DFT results

According to LAK, LiGaO2 [P4/mmm] has a volume of 8.5 Å³ per atom. In experiments on LiGaO2 (Pna21), the volume is 10.75 Å³/atom (diffraction). At the DFT (PBE) level, CuInO2 [R3m] (+0.75% uniaxial strain along [11-20]) shows a volume of 14.2 Å³ per atom. In the lab, unstrained CuInO2 (R-3m) shows a volume of 13.60 Å³/atom (diffraction). At the PBE+D3(BJ) level, TaW<sub>2</sub>MoSe<sub>8</sub> [Pmm2] (-1% (010) biaxial strain) shows a volume of 19.8 Å³ per atom. At the SevenNet-l3i5 (machine-learned potential) level, In<sub>4</sub>As<sub>3</sub>N [P-43m] shows a volume of 25.1 Å³ per atom. At the GFN1-xTB (tight binding) level, zinc-blende SiGe [F-43m] (-1.2% (110) biaxial strain) shows a volume of 22.8 Å³ per atom. At the DFT (PBEsol) level, hafnium zirconate [Cmmm] (-3% (001) biaxial strain) shows a volume of 12.0 Å³ per atom. At the GFN1-xTB (tight binding) level, Ga<sub>2</sub>PAs [Pmn2<sub>1</sub>] (+2% (001) biaxial strain) shows a volume of 23.6 Å³ per atom. According to DFT (PBEsol), dipotassium trisulfide [Cmc2<sub>1</sub>] (+1.5% (001) biaxial strain) has a volume of 26.6 Å³ per atom. Experimentally, unstrained K2S3 (Cmc21) has a volume of 27.08 Å³/atom (diffraction).